Computed values

DFT (r2SCAN) predicts that L12 Rh3Ta (Pm-3m) has a bulk modulus K of 287 GPa.
r²SCAN+rVV10 predicts that ZnMg4Se5 (R3m) has a volumetric mass density of 3.66 g/cc, an energy above the convex hull of competing phases of 30 meV per atom and an E_coh of 3.56 eV/atom.
AMSET without the carriers' screening of phonons (r²SCAN's bands fitted to HSE06's, with spin-orbit coupling) predicts that Sn3Rh2S3 (R-3) has a relative contribution of polar optical phonons to hole scattering in the pure crystal at 600 K of 98 %, a p-type power factor anisotropy at 600 K (AMSET, best-axis peak over worst-axis value at the same doping) of 1.2, a doping-optimised p-type AMSET power factor along the most favourable axis at 600 K of 10.9 μW/(cm K²), an AMSET electrical conductivity at 600 K for a hole concentration of 10¹⁹ cm⁻³ of 171 S/cm and an AMSET carrier mobility at a p-type doping level of 10¹⁹ cm⁻³ and T = 600 K of 106 cm2/V·s.
r²SCAN+U gives Fe15O16 (P1) a maximum local magnetic moment of 3.94 Bohr magnetons, a magnetization of 0.14 T and a lowest energy among non-FM spin configurations, referenced to FM of -58 meV per magnetic atom.
Boltzmann equation in r²SCAN+D4, with Sb's mass set to 74.9 gives Ge2SiSb3 (C2/m) (temperature: 300, mass of: Sb, mass: 74.9) a relative coherence contribution to the lattice thermal conductivity at room temperature (BTE, r2SCAN, one element's mass changed) of 1.00 %, a Γ_4ph/Γ_total of heat-carrying phonons at room temperature (r2SCAN, BTE, mass of one element changed) of 7.0 %, a mean free path Λ50 at which the normalized cumulative κ_lat reaches 0.5 (r²SCAN BTE, one element's mass modified, T = 300 K) of 84.9 nm, a lattice thermal conductivity along the a axis at room temperature from the Boltzmann transport equation in r2SCAN with the atomic mass of one element changed of 4.39 W/(m·K), a κL along b at room temperature (r2SCAN, phonon BTE, modified mass for one element) of 19.41 W/(m·K) and a κph ∥ c (300 K, phonon BTE, DFT-r2SCAN, modified mass for one element) of 5.87 W/(m·K).
DFT (r2SCAN) predicts that Al2Ir2La (P4/nmm) has a shear elastic modulus of 46 GPa and an elastic modulus of 124 GPa.
DFT (r2SCAN) gives PdMoZr2 (P4/mmm) a formation enthalpy of -0.4 eV/atom.
r²SCAN+rVV10 predicts that LiBSe2 (I-42d) has a formation enthalpy of -0.7 eV/atom.
hybrid DFT (HSE06) predicts that rock salt HgPo has a formation enthalpy of 0.0 eV/atom.
DFT (r2SCAN) gives UMg2CaN4 (I4/mmm) a lattice thermal conductivity along the most conductive direction at room temperature (BTE, r2SCAN) of 8.48 W/(m·K).
DFT (r2SCAN) predicts that CoGa2S4 (I-4) has a bulk modulus K of 51 GPa.
DFT (r2SCAN) gives full-Heusler GaVCo2 a net magnetic moment μ of 0.5 Bohr magnetons per atom. In experiments on GaVCo2 (Fm-3m), the saturation moment per atom is 0.4825 μB (L2_1 cubic full Heusler, 0 K, vibrating sample magnetometry).